Simulation summary

| Compound | Space group | Case | Theory | Remark | Result | expt. |
|---|---|---|---|---|---|---|
| cinnabar (mercury sulfide) | P3_221 | +1.6% equibiaxial strain in (11-20), other strain components zero | SCAN0 | - | theoretical band gap 3.27 eV | unstrained HgS (α (cinnabar, hexagonal), P3121): band gap 2.0 eV |
| scheelite-type lutetium orthovanadate | I4_1/a | - | optB88-vdW | - | theoretical band gap 2.57 eV | LuVO4 (I41/amd): band gap 3.87 eV (luminescence excitation spectra) |
| gallium arsenide | - | +3.6% uniaxial deformation along [111] | DFT-PBEsol | - | wavenumber of the lowest-lying optical phonon at the Brillouin zone centre (negative if imaginary) 246.8 cm^-1 | - |
| tetragonal Ga2AsBi | I-42d | - | PET-OMAD-S (machine-learned potential) | without LO-TO splitting | highest phonon wavenumber at q = 0 (without LO–TO splitting) 239 cm^-1 | - |
| orthorhombic Na2MgBrClI2 | Immm | - | DFT-HSE06 | - | theoretical band gap 4.28 eV | - |
| β-yttrium disilicate | - | +2% equibiaxial strain in (001), other strain components zero | HSE06+BSE | - | real part of the complex refractive index at 589 nm with excitonic effects 1.849 | unstrained Y2Si2O7 (phase not stated): refractive index 1.744 (at 589 nm, greatest principal value) |
| PbGe12Si3 | P3m1 | - | PET-OMAD-S (machine-learned potential) | without LO-TO splitting | highest phonon wavenumber at q = 0 (without LO–TO splitting) 382 cm^-1 | - |
| monoclinic Ca4SeSF4 | C2/m | - | DFT-r2SCAN | without LO-TO splitting | highest phonon wavenumber at q = 0 (without LO–TO splitting) 325 cm^-1 | - |